{"compound": "hexagonal Al3 Si2 Ti3 Zn1", "space_group": "P-62m", "method": "PET-OMat-S (machine-learned potential)", "B0 [GPa]": 119}
{"compound": "orthorhombic Al1 Ni5", "space_group": "Cmmm", "method": "MACE-MPA-0 (machine-learned potential)", "frequency of the lowest Γ-point optical mode (negative values denote imaginary frequencies) [cm⁻¹]": 166.5}
{"compound": "In2Ga2AlN5", "space_group": "R3m", "method": "PET-OMat-S (machine-learned potential)", "remark": "without LO-TO splitting", "ω_max(Γ) [cm⁻¹]": 730}
{"compound": "tetragonal Hf1 O4 Pt1", "space_group": "I4_1md", "method": "DFT-PBEsol", "C13 [GPa]": 201.2, "C33 [GPa]": 387.9, "C44 [GPa]": 86.73, "polycrystalline Poisson's ratio ν (Hill average)": 0.346, "isotropic aggregate VP [km s⁻¹]": 5.750, "speed of sound (shear waves, polycrystal) [km s⁻¹]": 2.788}
{"compound": "LaIrAl3", "space_group": "I4mm", "method": "DFT-PBEsol", "remark": "without LO-TO splitting", "ω_max(Γ) [cm⁻¹]": 348}
{"compound": "orthorhombic Au5 Co1", "space_group": "Cmmm", "method": "r²SCAN-L", "remark": "not the ground state", "calculated band gap [eV]": 0.00}
{"compound": "BaAl2O4", "space_group": "P6322", "system": "-1.5% uniaxial strain along [1-100]", "method": "DFT (r2SCAN)", "volume per atom [Å³ per atom]": 14.8, "lab value": "unstrained BaAl2O4 (P6322): volume 14.88 Å³/atom (diffraction)"}
{"compound": "tetragonal N4 Ti4 Zr1", "space_group": "I4/m", "system": "-4.5% (001) biaxial strain", "method": "DFT-PBEsol", "volume per atom [Å³ per atom]": 10.2}
{"compound": "In2O3", "space_group": "C2/m", "system": "-3% uniaxial strain along [100]", "method": "DFT (r2SCAN)", "frequency of the lowest Γ-point optical mode (negative values denote imaginary frequencies) [cm⁻¹]": 61.23}
{"compound": "rhombohedral As1 Ga5 P1 Sb3", "space_group": "R3m", "system": "+0.8% (10-10) biaxial strain", "method": "DFT (r2SCAN)", "energy difference ΔE with respect to the unstrained lattice [meV/atom]": 1.186, "average of the two in-plane principal stresses (tension taken as positive) [GPa]": 0.938}
{"compound": "rhombohedral Pb5 S2 Se2 Te1", "space_group": "R3m", "method": "MACE-MPA-0 (machine-learned potential)", "remark": "without LO-TO splitting", "ω_max(Γ) [cm⁻¹]": 233}
{"compound": "tetragonal Cs2 I1 N3", "space_group": "P4/mbm", "method": "hybrid DFT (HSE06)", "calculated minimum vertical band gap [eV]": 5.277}
{"compound": "hexagonal GeSe2 (germanium diselenide)", "space_group": "P6_3mc", "system": "-1.5% (0001) biaxial strain", "method": "DFT (LDA)", "remark": "doubtful: it relaxed to a cell whose proportions differ from the given one's by over 8%", "density of electronic states g(E) within roughly 0.2 eV on either side of the Fermi level [states/eV per atom]": 0.312, "energy difference ΔE with respect to the unstrained lattice [meV/atom]": 3.633, "average of the two in-plane principal stresses (tension taken as positive) [GPa]": -1.654}
{"compound": "orthorhombic As2 Ba1 Cu1 Sr1", "space_group": "Cmc2_1", "method": "DFT-PBEsol", "length of lattice vector a [Å]": 4.329, "lattice parameter b [Å]": 16.53, "lattice parameter c [Å]": 7.544, "density ρ [g/cm3]": 5.393, "average nearest-neighbor distance ⟨dNN⟩ [Å]": 2.731, "shortest bond length from Ba to its first coordination sphere [Å]": 3.136}
{"compound": "rhombohedral As2 B7 Sb5", "space_group": "R3m", "method": "MACE-MPA-0+D3(BJ) (machine-learned potential)", "C44 [GPa]": 47.86, "polycrystalline Poisson's ratio ν (Hill average)": 0.324, "Vickers hardness predicted by an empirical model [GPa]": 7.981, "isotropic aggregate VP [km s⁻¹]": 5.880, "speed of sound (shear waves, polycrystal) [km s⁻¹]": 3.004, "Debye temperature ΘD from the average sound velocity [K]": 390.5}
{"compound": "cubic Rh3 Ti1", "space_group": "Pm-3m", "system": "-1.5% strain applied along the [001] axis", "method": "rSCAN", "calculated band gap [eV]": 0.00, "lab value": "unstrained Rh3 Ti1 (Pm-3m): band gap 0 eV (a metal, no gap)"}
{"compound": "monoclinic Cd1 K2 S4 Si1", "space_group": "C2", "method": "PET-OMAD-S+D3(BJ) (machine-learned potential)", "volume per atom [Å³ per atom]": 24.0}
{"compound": "monoclinic Cd3 Mg1 Te4", "space_group": "C2/m", "method": "DFT-PBEsol", "remark": "without LO-TO splitting", "ω_max(Γ) [cm⁻¹]": 194}
{"compound": "tetragonal As2 Cu1 Se2 Tl3", "space_group": "P-4m2", "system": "fixed CuIn3As2Se2 cell", "method": "SCAN0", "remark": "doubtful: the k-mesh, or the interpolation on it, may be too coarse", "calculated band gap [eV]": 0.44}
{"compound": "TiNiCuIn", "space_group": "F-43m", "method": "DFT (LDA)", "formation energy from the elements [eV/atom]": -0.31}
{"compound": "tetragonal Ba2 N4 Ti1 Zr1", "space_group": "P4mm", "system": "+1.2% (001) biaxial strain", "method": "MACE-MPA-0 (machine-learned potential)", "energy difference ΔE with respect to the unstrained lattice [meV/atom]": 3.180, "average of the two in-plane principal stresses (tension taken as positive) [GPa]": 2.390}
{"compound": "trigonal Cd3 Ga2", "space_group": "P-3m1", "method": "hybrid DFT (HSE06)", "volume per atom [Å³ per atom]": 23.0}
{"compound": "cubic AlN (aluminum nitride)", "space_group": "F-43m", "system": "-1% strain applied along the [110] axis", "method": "CHGNet 0.3.0 (machine-learned potential)", "volume per atom [Å³ per atom]": 10.6, "lab value": "unstrained AlN (P63mc): volume 10.43 Å³/atom (diffraction)"}
{"compound": "Cu3S2", "space_group": "R32", "system": "on the lattice of Pd3S2", "method": "DFT (r2SCAN)", "free-carrier plasma energy averaged over all directions [eV]": 2.521, "free-carrier plasma energy in the ab plane [eV]": 2.700, "c-axis Drude plasma frequency [eV]": 2.116, "product of resistivity and electron mean free path, averaged over directions [10⁻¹⁶ Ω m²]": 13.55, "product of resistivity and electron mean free path in the ab plane [10⁻¹⁶ Ω m²]": 11.63, "ρλ figure of merit for c-axis transport [10⁻¹⁶ Ω m²]": 20.21}